{"formula": "zinc-blende GaAs", "sg": "F-43m, No. 216", "case": "substitutional antimony impurity at the arsenic site, 1 in every 16 substituted", "xc": "HSE06@PBE", "computed widest gap in the density of states around EF [eV]": 1.016, "computed occupied-unoccupied gap [eV]": 1.016, "observed": "undoped GaAs (cubic, F-43m): band gap = 1.42 eV (direct)"}
{"formula": "LaYAl2O6", "sg": "R32, No. 155", "case": "substitutional silicon impurity at the aluminum site, 1 in every 8 substituted", "xc": "HSE06+D3(BJ)-ATM", "computed widest gap in the density of states around EF [eV]": 5.917, "computed occupied-unoccupied gap [eV]": 0.000}
{"formula": "BaCaTi2O6", "sg": "Amm2, No. 38", "case": "substitutional cesium impurity at the barium site, 1 in every 4 substituted", "xc": "HSE", "remark": "doubtful: the run may have ended in a false, metastable or unconverged electronic or spin state", "computed widest gap in the density of states around EF [eV]": 3.686, "net magnetic moment of the simulation cell (spin only) [μ_B]": 0.003, "largest on-site spin moment [μ_B]": 0.000}
{"formula": "hawleyite (CdS)", "xc": "HSE06@PBE", "computed widest gap in the density of states around EF [eV]": 2.024, "computed occupied-unoccupied gap [eV]": 2.024, "observed": "band gap = 2.5 eV (cubic, 298 K)"}
{"formula": "Al5P2As3", "sg": "I-4m2, No. 119", "case": "substitutional tin impurity at the aluminum site (next to 4 As), 1 in every 15 substituted", "xc": "GGA-PBEsol", "computed widest gap in the density of states around EF [eV]": 1.326, "computed occupied-unoccupied gap [eV]": 0.000}
{"formula": "Ge3N4", "sg": "P31c, No. 159", "xc": "HSE06@PBE", "computed widest gap in the density of states around EF [eV]": 3.512, "computed occupied-unoccupied gap [eV]": 3.512}
{"formula": "InBF4", "sg": "Pnma, No. 62", "case": "neutral fluorine vacancy (site 1 of 3), 24-atom supercell", "xc": "GGA-PBE", "computed widest gap in the density of states around EF [eV]": 2.651, "computed occupied-unoccupied gap [eV]": 0.791}
{"formula": "Si3Ge3N8", "sg": "Pm, No. 6", "case": "neutral nitrogen vacancy (site 2 of 8), 28-atom supercell", "xc": "HSE06@PBE", "computed widest gap in the density of states around EF [eV]": 2.077, "computed occupied-unoccupied gap [eV]": 1.317, "net magnetic moment of the simulation cell (spin only) [μ_B]": 1, "largest on-site spin moment [μ_B]": 0.207}
{"formula": "Ga4AsP3", "sg": "P-43m, No. 215", "xc": "HSE03", "computed widest gap in the density of states around EF [eV]": 1.748, "computed occupied-unoccupied gap [eV]": 1.748, "observed": "GaP0.75As0.25 (alloy, F-43m): band gap = 2.12 eV (300 K, indirect, single-crystal epitaxial film, optical measurement)"}
{"formula": "In3Ga2AlN6", "sg": "Cm, No. 8", "xc": "AM05", "computed widest gap in the density of states around EF [eV]": 0.751, "computed occupied-unoccupied gap [eV]": 0.751}
{"formula": "Sn3GeO8", "sg": "C2/m, No. 12", "case": "substitutional vanadium impurity at the tin site (site 1 of 2), 1 in every 12 substituted", "xc": "r²SCAN", "computed widest gap in the density of states around EF [eV]": 1.212, "computed occupied-unoccupied gap [eV]": 1.212}
{"formula": "wurtzite CdTe", "case": "neutral tellurium vacancy, 36-atom supercell", "xc": "HSE06@PBE", "computed widest gap in the density of states around EF [eV]": 1.789, "computed occupied-unoccupied gap [eV]": 1.789, "observed": "CdTe (P63mc): band gap = 1.47 eV (film, UV-Vis absorption)"}
{"formula": "AlCl3", "case": "neutral Cl vacancy in a sheet, 32-atom cell", "xc": "LDA", "computed widest gap in the density of states around EF [eV]": 2.743, "computed occupied-unoccupied gap [eV]": 0.816}
{"formula": "W2Mo2S7Se", "sg": "Cm, No. 8", "xc": "PBE+D3(BJ)", "computed widest gap in the density of states around EF [eV]": 0.803, "computed occupied-unoccupied gap [eV]": 0.803}
{"formula": "Pb5HfTi4O15", "sg": "Cm", "case": "neutral Ti vacancy (site 2 of 4), 25-atom cell", "xc": "PBEsol+U", "remark": "doubtful", "computed widest gap in the density of states around EF [eV]": 1.353}
{"formula": "WS2", "case": "free-standing 2D crystal, biaxially strained in-plane by +1.2%", "xc": "HSEsol", "computed widest gap in the density of states around EF [eV]": 2.349, "computed occupied-unoccupied gap [eV]": 2.349}